When Hg6SSe4Te (P3m1) (on the lattice of Cd6SSe4Te) is calculated with vdW-DF-C09, the calculated band gap is 0.00 eV.

We ran r²SCAN+SOC on Si₄GeSn₃ (#25) ((010)-plane biaxial strain: +0.8%) and found that its volume is 25.8 Å³ per atom.

When beta-aluminium titanate (#63) (under uniaxial strain of -2.4% in the [010] direction) is calculated with DFT-PBEsol, the volume is 10.0 Å³ per atom.

We ran HISS on CoPdNi4 (Cmmm) (+0.75% biaxial strain in the (001) plane) (remark: doubtful: it relaxed to a cell whose proportions differ from the given one's by over 8%) and found that its magnetic moment is 1.01 μB per atom.

When Al₆Si₅ (#167) is calculated with GW (G₀W₀@r²SCAN), the calculated band gap is 0.90 eV.

When strontium hafnium oxide (SrHfO₃) (#63) (+3% (010) biaxial strain, out-of-plane dimension fixed) is calculated with DFT-r2SCAN, the mean distance to the nearest neighbour is 2.220 Å, the shortest distance from Hf to its first shell of neighbours is 2.083 Å and the longest distance from Hf to its first shell of neighbours is 2.131 Å.

We ran HSEsol on MgAgCl₃ (#162) ((112̄0)-plane biaxial strain: +2.4%) and found that its calculated smallest direct gap is 4.467 eV.

We ran MACE-MPA-0 (machine-learned potential) on FeCo2Sn4 (I4/mmm) and found that its formation energy is 0.18 eV per atom.

When TaFePtPd (#119) ((001)-plane biaxial strain: -2%) is calculated with DFT-PBEsol (remark: without LO-TO splitting), the highest zone-center phonon is 188 cm⁻¹.

We ran r²SCAN+SOC on Cu2HgGeS2Te2 (Fmm2) and found that its density of states within about 0.2 eV of the Fermi level is 0.058 states/eV per atom.

We ran MACE-MPA-0 (machine-learned potential) on TaW₄N₅ (#38) (remark: without LO-TO splitting) and found that its highest zone-center phonon is 555 cm⁻¹.

We ran DFT-r2SCAN on Al5N2P2As (R3m) (-3% uniaxial strain along [1-100], other dimensions held) (remark: without LO-TO splitting) and found that its highest zone-center phonon is 734 cm⁻¹.

We ran DFT-r2SCAN on In₄AlN₅ (#44) and found that its volume is 14.4 Å³ per atom.

When BaPtZn (P63/mmc) is calculated with HSE12 (remark: without LO-TO splitting), the highest zone-center phonon is 167 cm⁻¹.

When Y₂BiO₂ (#139) (+2.4% (100) biaxial strain, out-of-plane dimension fixed) is calculated with DFT-r2SCAN, the lowest optical phonon at the zone centre (negative if imaginary) is 45.14 cm⁻¹.

When CsK₃Cl₄ (#65) is calculated with PET-OMAD-S (machine-learned potential) (remark: without LO-TO splitting), the highest zone-center phonon is 156 cm⁻¹.

When Ti₃C₂Si MAX phase is calculated with SevenNet-0 (machine-learned potential), the volume is 12.1 Å³ per atom. In the lab, it shows a volume of 11.89 Å³/atom (diffraction).

We ran WC on WRuAl2 (I4/mmm) and found that its calculated band gap is 0.00 eV.

We ran PET-OMat-S+D3(BJ) (machine-learned potential) on Bi3SbSe2Te4 (R3m) (+1.5% uniaxial strain along [1-100]) and found that its lowest optical phonon at the zone centre (negative if imaginary) is 19.81 cm⁻¹.

When two-layer pseudowollastonite (CaSiO3) (C2/c) (-1.2% uniaxial strain along [001]) is calculated with PET-MAD-S 1.6+D3(BJ) (machine-learned potential), the volume is 13.0 Å³ per atom. As measured, unstrained CaSiO3 (C2/c) has a volume of 13.27 Å³/atom (diffraction).

We ran DFT-PBEsol on Ti₇TaC₄ (#160) and found that its volume is 13.1 Å³ per atom.

When BeZn4S5 (I-4m2) (+1.2% biaxial strain in the (001) plane) is calculated with DFT-r2SCAN, the lowest optical phonon at the zone centre (negative if imaginary) is 73.78 cm⁻¹, the mean electronic relative permittivity is 5.334, the long-wavelength refractive index (mean over directions) is 2.309 and the birefringence (extraordinary less ordinary index) is -0.006.

We ran rVV10 on IrSnSe₄ (#12) ((100)-plane biaxial strain: -1.6%) and found that its lowest optical phonon at the zone centre (negative if imaginary) is 56.19 cm⁻¹.

When Rb2PdF5 (P4/mmm) (at 2.5 GPa) is calculated with DFT-HSE06, the calculated band gap is 0.00 eV.